Formula  Symmetry  Case  lab value  Functional  Remark  Result
Al₂Ga₃V₃  Pmmm, #47  -  -  DFT (r2SCAN)  -  volume 14.1 Å³ per atom
zirconium titanate  P-42₁m, #113  +2% uniaxial strain along [001], other dimensions held  unstrained ZrTiO4 (alloy, Pbcn): band gap 3.65 eV (diffuse reflectance at room temperature)  GW (G0W0@r2SCAN)  -  calculated smallest direct gap 3.903 eV
In₄Ag₅Ni  C2/m, #12  -  -  optB88-vdW  doubtful: it includes the strain energy of another functional's geometry  formation energy 0.02 eV per atom
GaAlZn₈Ti₁₀  I4/mmm, #139  -  -  DFT (PBEsol)  -  volume 14.9 Å³ per atom
infinite-layer NiGdO₂  -  at 4 GPa  -  PBEsol+U  -  density of states within about 0.2 eV of the Fermi level 0.309 states/eV per atom; mean Fermi velocity 5.024 10⁵ m/s; spin polarisation near the Fermi level 15.61 %; largest spin moment on one atom 6.877 μB
Y2ScInN4  C2  -  -  PET-OMat-S (machine-learned potential)  -  bulk modulus 161 GPa
Sn₄InNi₂Au  P-3m1, #164  -0.5% biaxial strain in the (11-20) plane  -  DFT (PBEsol)  -  density of states within about 0.2 eV of the Fermi level 0.407 states/eV per atom; energy relative to the unstrained cell 0.430 meV/atom; mean in-plane stress, positive in tension -0.721 GPa
In2S2Se  R-3m  on the lattice of Sb2S2Se  -  r2SCAN+D3(BJ)  -  elastic constant C33 10.28 GPa; elastic constant C44 6.01 GPa; Poisson's ratio (Hill average) 0.211